Simulation summary

CdInAlO4 (R3m) by MACE-MPA-0 (machine-learned potential) -> enthalpy of formation -2.03 eV/atom
RuO2 (P42/mnm) by PBE -> enthalpy of formation -1.02 eV/atom; vs observed: formation enthalpy = -305 kJ/mol
ordered Ta0.75Nb0.25Cr2 (P3m1) by PBEsol -> enthalpy of formation -0.08 eV/atom
CoRu3Si8 (Pm-3m) by PBE (remark: doubtful: it includes the strain energy of another functional's geometry) -> enthalpy of formation -0.28 eV/atom
CoTiO3 (R-3) by r²SCAN+rVV10 (remark: doubtful: it includes the strain energy of another functional's geometry) -> enthalpy of formation -2.52 eV/atom; vs observed: formation enthalpy = -1207.5 kJ/mol, or -2.503 eV/atom (trigonal, 298 K)
Ir2ZnB2 (I4/mmm) by MACE-MPA-0 (machine-learned potential) -> enthalpy of formation -0.32 eV/atom
TaVO5 (P21/m) by r2SCAN -> enthalpy of formation -2.77 eV/atom
Ag3Pt (Pm-3m) by PET-OMat-S (machine-learned potential) -> enthalpy of formation -0.01 eV/atom
gallium(II) selenide (P-6m2) by MACE-MPA-0 (machine-learned potential) (remark: doubtful: it includes the strain energy of another functional's geometry) -> enthalpy of formation -0.60 eV/atom; vs observed: formation enthalpy = -159 kJ/mol (298 K)
Au2CuSn (P4mm) by r2SCAN (remark: doubtful: it includes the strain energy of another functional's geometry) -> enthalpy of formation 0.01 eV/atom
BaSr2Si6N2O12 (P-3) by r2SCAN -> enthalpy of formation -2.95 eV/atom
Zr6CN5 (Cmmm) by PBE (remark: doubtful: it includes the strain energy of another functional's geometry) -> enthalpy of formation -1.82 eV/atom
Nb2W3Mo2 (C2/m) by PET-OMat-S (machine-learned potential) -> enthalpy of formation -0.05 eV/atom
Cd3SSe2 (Cm) by PET-MAD-S 1.6 (machine-learned potential) -> enthalpy of formation -0.78 eV/atom
HfTiO4 (C2/m) by r2SCAN (remark: doubtful: it includes the strain energy of another functional's geometry) -> enthalpy of formation -3.61 eV/atom; vs observed: HfTiO4 (orthorhombic alpha-PbO2 type, disordered, Pbcn): formation enthalpy = -2034 kJ/mol (powder, 298 K, oxide-melt solution calorimetry with tabulated oxide enthalpies)
ordered YGa0.5Sc4.5N6 (C2/m) by MACE-MPA-0+D3(BJ) (machine-learned potential) -> enthalpy of formation -1.86 eV/atom